DFT results

| Compound | Symmetry | lab value | Functional | Result |
|---|---|---|---|---|
| Pb₂P₂Se₆ | No. 14 | - | r2SCAN+rVV10 | formation energy -0.41 eV per atom |
| Hf₆PtTe₂ | No. 189 | - | r²SCAN | bulk modulus 136 GPa |
| CePuPBr₂ | No. 156 | - | HSE06 | calculated band gap 0.00 eV |
| AuSn2 | I4/mcm | - | r²SCAN | interband ε2 (3 eV) 11; interband ε2 (5 eV) 3.3 |
| BaMg₂AuGe | No. 107 | - | r²SCAN | shear modulus 29.0 GPa; Young's modulus 73.2 GPa; Poisson ratio 0.26; density 6.08 g/cm³; hydrostatic bulk modulus 51.6 GPa; universal anisotropy index 0.28 |
| AgBSe₂ | No. 2 | - | r2SCAN+rVV10 | electrons per atom (filled shells, Ag 4d) 9.8; band centre from the valence band top (filled shells, Ag 4d) -3.93 eV; electrons per atom (filled shells, B 2p) 2.3; electrons per atom (filled shells, Se 4p) 4.3; band centre from the valence band top (filled shells, Se 4p) -3.11 eV |
| Ba₁₂IrAu₆ | No. 148 | - | r²SCAN | mean Bader charge (Ba) 1.04 e; mean Bader charge (Ir) -2.05 e; mean Bader charge (Au) -1.74 e |
| Ti₄NiZn₅ | No. 123 | - | r²SCAN | magnetisation 0.003 T; spin polarisation at Fermi level -6 % |
| Sc₃RuIn₃Sn₂ | No. 189 | - | r²SCAN | nearest neighbours (Ru–In) 2.75 Å; nearest neighbours (Sc–Ru) 2.81 Å; nearest neighbours (In–Sn) 2.87 Å |
| AgRhIO₆ | No. 163 | - | r²SCAN | net magnetic moment 0.11 μB per atom |
| NaV₂Se₃S | No. 6 | - | r²SCAN | site moments (S) -0.11 μB |
| ZrNi₅ | No. 191 | - | r²SCAN | net magnetic moment 0.26 μB per atom |
| Ca2Rh5GeSi2 | P4/mbm | - | r²SCAN | quadrupole coupling size (Ge) 30.2 MHz; highest NQR line (Ge) 5.03 MHz; field gradient Vzz (Si) -1.43 ×10²¹ V/m²; field gradient's asymmetry (Si) 0.40 |
| BaCaMg₂Ni | No. 123 | - | r²SCAN | unscreened plasma energy of free electrons 3.24 eV; least unscreened plasma energy over polarisations 3.06 eV; lowest plasmon 9.84 eV; plasmonic quality −ε1/ε2 at 633 nm 0.04; sunlight absorbed by an opaque piece 48 %; daylight through a 10 nm film 32 % |
| Cu2ZnSnS4 | P-42m | - | r²SCAN | electrons per atom (filled shells, Cu 3d) 9.7; band centre from the valence band top (filled shells, Cu 3d) -1.90 eV; electrons per atom (filled shells, Zn 3d) 10; band centre from the valence band top (filled shells, Zn 3d) -7.42 eV; electrons per atom (filled shells, Sn 5s) 1.2; band centre from the valence band top (filled shells, Sn 5s) -9.24 eV |
| PdPt₄Sb₂ | No. 123 | - | r²SCAN | permittivity at 633 nm (ε1) 3.4; permittivity at 633 nm (ε2) 28 |
| cubic inverse perovskite Ca₃SiO | - | Ca3SiO (Pnma): band gap = 0.87 eV (powder, diffuse reflectance) | GW (G0W0 from HSE06) | calculated band gap 0.82 eV |
| Ho₂YbSe₄ | No. 62 | - | r2SCAN+rVV10 | formation energy -2.23 eV per atom |
| BaCo₂Si₂O₇ | No. 15 | - | r2SCAN+U shifted to the HSE06 gap | refractive index at 589 nm (along a) 1.73; refractive index at 589 nm (along b) 1.74; refractive index at 589 nm (along c) 1.76 |
| LiFe₄CrO₈ | No. 12 | - | r2SCAN+U | mean electron effective mass 2.40 electron masses |
| ZrRhPdAl | No. 119 | - | r²SCAN | electrons per atom (filled shells, Al 3p) 2.3; band centre from the Fermi level (filled shells, Al 3p) -3.39 eV |
| Nb₄SnC₂N | No. 187 | - | r²SCAN | reflectance (450 nm) 48 %; reflectance (550 nm) 51 %; reflectance (633 nm) 52 %; reflectance (650 nm) 52 % |
| BaMg₂Bi₂ | No. 70 | - | r2SCAN+rVV10 shifted to the HSE06 gap | refractive index at long wavelengths 3.31; electronic permittivity 11.0; refractive index at 589 nm 4.25; birefringence at long wavelengths 0.256; birefringence at 589 nm 0.623; onset of direct absorption at 1 per μm 1.25 eV |
| AcSbF8 | P21/m | - | r²SCAN | electron mass (at 19° from c) 0.86 m_e; electron mass (along b) 0.95 m_e; electron mass (at 19° from the normal to the bc plane) 1.1 m_e |